Simulation summary

La5Pd5Cu2 (C2/m) by r2SCAN → V/N 24 Å^3/atom
Sr2GaSbO6 (I4/m) by r2SCAN → V/N 12 Å^3/atom
Sb3 Sc3 Zr2 (P6₃/mcm) by r2SCAN → V/N 23 Å^3/atom
Sr2CaIrO6 (P21/c) by r2SCAN → V/N 14 Å^3/atom
Ca3 Mn1 Ni1 O6 (R3̄c) by r2SCAN → V/N 11 Å^3/atom
Gd2S3-type Y₂O₃ by r2SCAN → V/N 13 Å^3/atom; vs lab value: Y2O3 (Ia-3): volume 14.87 Å³/atom (diffraction)
In8 N3 O1 Ti8 (R3̄m) by r2SCAN → V/N 16 Å^3/atom
ordered Ba₀.₅Sr₀.₅O (R3̄m) by r2SCANh → V/N 19 Å^3/atom
Fe5Ni (Cmmm) by r2SCAN → V/N 12 Å^3/atom
Ca2PtN2 (I4/mmm) by r2SCAN → V/N 16 Å^3/atom
Os1 Pu1 Si1 (Pnma) by r2SCAN → V/N 18 Å^3/atom
N4 Sc1 Zr4 (C2/m) by r2SCAN → V/N 13 Å^3/atom
B2 Mo2 Ru1 (P4/mbm) by r2SCAN → V/N 11 Å^3/atom
In1 S3 Y1 (Cmc2₁) by HSE06+D3 → V/N 25 Å^3/atom
Ce3 Pd4 Si4 (Immm) by r2SCAN → V/N 20 Å^3/atom
Ni2 Si3 U1 (I4/mmm) by r2SCAN → V/N 15 Å^3/atom